First-principles data

## palmierite-type Ba3P2O8, Sc atom occupying a Ba lattice site (6-fold site), 16.7% Sc substitution
DFT-HSE06 results
lattice constant a: 5.549 Å
lattice constant c: 20.87 Å
change in volume per atom: -3.239 %

## Ca4Zn3Sn [R-3m], In substituting for Zn (8-fold site), 1 in 12
DFT-r2SCAN results
lattice constant a: 5.246 Å
lattice constant c: 25.90 Å
mean distance from the doped site to its 8 nearest neighbours: 3.257 Å
change in volume per atom: 1.060 %

## Pb6SSeTe4 [P1, triclinic], Sn atom occupying a Pb lattice site (next to 2 S and 4 Te), 1/18 substitution
DFT-r2SCAN results
lattice constant a: 4.503 Å
lattice constant b: 9.185 Å
lattice constant c: 10.07 Å
mean distance from the doped site to its 6 nearest neighbours: 3.175 Å
change in volume per atom: -0.099 %

## Ni2InBi [P-6m2, hexagonal]
DFT-r2SCAN results
lattice constant a: 5.359 Å
lattice constant c: 8.665 Å

## Pb5S2SeTe2 [C2, monoclinic], Br atom occupying a S lattice site (site 1 of 2), 1/6 substitution
DFT-r2SCAN results
lattice constant a: 7.711 Å
lattice constant b: 22.02 Å
lattice constant c: 4.456 Å
mean distance from the doped site to its 6 nearest neighbours: 3.298 Å
change in volume per atom: 1.786 %

## B2 TiRu, Cu atom occupying a Ti lattice site, 1/16 substitution
DFT-r2SCAN results
lattice constant a: 3.058 Å
mean distance from the doped site to its 8 nearest neighbours: 2.693 Å
change in volume per atom: -0.830 %

## Ca2ZnN2 [I4/mmm], Cu substituting for Zn, 1 in 5
DFT-PBEsol results
lattice constant a: 3.535 Å
lattice constant c: 12.44 Å
mean distance from the doped site to its 2 nearest neighbours: 1.818 Å
change in volume per atom: -0.998 %

## Pd3In [Pmmn]
DFT-r2SCAN results
lattice constant a: 4.613 Å
lattice constant b: 5.806 Å
lattice constant c: 4.777 Å
density: 11.27 g/cm³
mean distance to the nearest neighbour: 2.784 Å
shortest distance between two atoms: 2.782 Å

## Ga6Al2P7Sb [P1, triclinic]
DFT-r2SCAN results
lattice constant a: 3.919 Å
lattice constant b: 8.759 Å
lattice constant c: 10.38 Å

## MgZn5Se4Te2 [P31m, trigonal]
DFT-r2SCAN results
lattice constant a: 7.172 Å
lattice constant c: 6.804 Å

## Ga2Al6N7P [P3m1], Zn substituting for Ga (next to 1 N), 25% Zn
DFT-r2SCAN results
lattice constant a: 3.171 Å
lattice constant c: 21.07 Å
mean distance from the doped site to its nearest neighbour: 1.951 Å
change in volume per atom: -0.789 %

## Fe2Pt2Ni3 [C2/m, monoclinic]
DFT-PBEsol results
lattice constant a: 4.536 Å
lattice constant b: 2.623 Å
lattice constant c: 14.58 Å
density: 13.05 g/cm³
mean distance to the nearest neighbour: 2.504 Å
mean distance from Fe to its 12 nearest neighbours: 2.592 Å

## Zr2MnCu [P4/mmm, tetragonal], Re atom occupying a Mn lattice site, 1/8 substitution
DFT-PBEsol results
lattice constant a: 3.197 Å
lattice constant c: 6.387 Å
mean distance from the doped site to its 8 nearest neighbours: 2.766 Å
change in volume per atom: 0.891 %

## SrCa2Zn2 [P4/mbm, tetragonal]
DFT-r2SCAN results
remark: doubtful: the k-mesh, or the interpolation on it, may be too coarse
lattice constant a: 8.027 Å
lattice constant c: 4.740 Å

## In2GaAlAs4 [P-4m2, tetragonal], Te atom occupying an As lattice site (next to 2 Ga and 2 In), 1/16 substitution
DFT-r2SCAN results
lattice constant a: 4.201 Å
lattice constant c: 11.87 Å
mean distance from the doped site to its 4 nearest neighbours: 2.798 Å
change in volume per atom: 2.649 %

## PdIn2 [C2/m, monoclinic], Ge atom occupying an In lattice site (11-fold site), 1/24 substitution
DFT-r2SCAN results
lattice constant a: 6.298 Å
lattice constant b: 12.75 Å
lattice constant c: 6.283 Å
mean distance from the doped site to its 11 nearest neighbours: 3.034 Å
change in volume per atom: -1.042 %

## CoFe [P-6m2, hexagonal], Mn atom occupying a Fe lattice site, 1/18 substitution
DFT-r2SCAN results
lattice constant a: 2.475 Å
lattice constant c: 4.310 Å
mean distance from the doped site to its 12 nearest neighbours: 2.544 Å
change in volume per atom: 0.541 %

## sillimanite (Al2SiO5) [Pnma, orthorhombic]
DFT-HSE06 results
lattice constant a: 7.692 Å
lattice constant b: 5.762 Å
lattice constant c: 7.499 Å
experiment: a = 7.488, b = 7.681 Å (sillimanite, single crystal, 298 K, Pbnm setting, single-crystal X-ray diffraction, on the paper's own axes)

## Zn2Mo3O8 [P63mc, hexagonal]
DFT-r2SCAN results
remark: doubtful: a label or description may not fit the structure that was computed
lattice constant a: 5.757 Å
lattice constant c: 10.43 Å
experiment: a = 5.775, c = 9.915 Å (hexagonal)

## Pb5S2Se3 [Immm]
DFT-r2SCAN results
lattice constant a: 4.306 Å
lattice constant b: 6.105 Å
lattice constant c: 21.56 Å

## Sr3Si5 [P31m]
DFT-r2SCAN results
lattice constant a: 7.192 Å
lattice constant c: 4.548 Å

## CsScS2 [R3m], N substituting for S (site 2 of 2), 1 in 14
DFT-r2SCAN results
lattice constant a: 3.839 Å
lattice constant c: 24.05 Å
mean distance from the doped site to its 3 nearest neighbours: 2.064 Å
change in volume per atom: -1.637 %

## Ba5V5O14 [P-3m1, trigonal], Zr atom occupying a vanadium lattice site (site 2 of 3), 1/5 substitution
DFT-r2SCAN results
remark: doubtful
lattice constant a: 5.861 Å
lattice constant c: 12.08 Å
mean distance from the doped site to its 6 nearest neighbours: 2.094 Å
change in volume per atom: 3.476 %

## CaYPd4In2 [P-6m2, hexagonal]
DFT-r2SCAN results
lattice constant a: 4.581 Å
lattice constant c: 9.001 Å